Calculated properties

Calculations on RhO(OH) [Pmn21] (no spin) with optB86b-vdW yield a theoretical Eg (direct) of 1.31 eV. With HSE, we obtain for monoclinic BaTi2O5 [C2] a theoretical bandgap energy of 3.68 eV. In experiments on BaTi2O5 (C2), the band gap is 3.4 eV (single crystal, optical absorption edge). Calculations on orthorhombic MgNi5P3 [Cmcm] with r²SCAN yield an average volume per atom of 12.7 Å³/atom. With r2SCAN+U, we obtain for orthorhombic TiOF [Pmn21] a density ρ of 3.92 g/cm³ and an energy relative to competing phases of -15 meV/atom. In the lab, TiOF (rutile, P42/mnm) shows a density of 4.22 g/cm³ (X-ray density, X-ray cell). With r2SCAN+D4 with independent particles and HSE06's gap, we obtain for triclinic Nb2I5Br3 [P1] (gap: HSE06, wavelength: 589, thickness: 500) a high-frequency dielectric constant ε∞ in the independent-particle approximation of 7.12. Calculations on monoclinic C3H4O2Se [P21] with r2SCAN+D4 yield an average volume per atom of 11.2 Å³/atom. Calculations on triclinic PdSe6Br2 [P-1] with HSE yield a theoretical bandgap energy of 1.49 eV. With r²SCAN, we obtain for hexagonal Fe3Co3SiP2 [P-62m] a ΔEf of -0.38 eV per atom. Calculations on CuMn2Cr2Se6 [R-3] with r²SCAN yield a net spin moment of 1.36 μB per atom. With r²SCAN, we obtain for tetragonal CaCu4Al8 [I4/mmm] an average volume per atom of 15.1 Å³/atom. With r²SCAN, we obtain for tetragonal KFe2P2 [I4/mmm] a site magnetic moment (max.) of 2.45 Bohr magnetons, a magnetisation μ0M of 0.00 T, an abs((N_↑ − N_↓)/(N_↑ + N_↓)) at EF of 0.0 % and an energetic preference for ferromagnetism over the lowest-lying alternative ordering of -203.7 meV per magnetic atom. Calculations on orthorhombic Ni5Al3 [Cmmm] with GGA-PBE yield a net spin moment of 0.00 μB per atom. With HSE06+D3, we obtain for rhombohedral MgHgBr4 [R-3m] a theoretical Eg (direct) of 3.32 eV, a density ρ of 5.55 g/cm³ and an energy relative to competing phases of 24 meV/atom. Calculations on monoclinic CrI2 [C2/m] with r2SCAN+rVV10 yield a theoretical Eg (direct) of 0.32 eV. With r²SCAN, we obtain for monoclinic BaFeAs2 [P21/m] a site magnetic moment (max.) of 2.96 Bohr magnetons, a magnetisation μ0M of 0.00 T, an abs((N_↑ − N_↓)/(N_↑ + N_↓)) at EF of 0.0 % and an energetic preference for ferromagnetism over the lowest-lying alternative ordering of -313 meV per magnetic atom. With GGA-PBE, we obtain for hexagonal Sc3Ti2Ga4 [P63/mcm] a theoretical bandgap energy of 0.00 eV.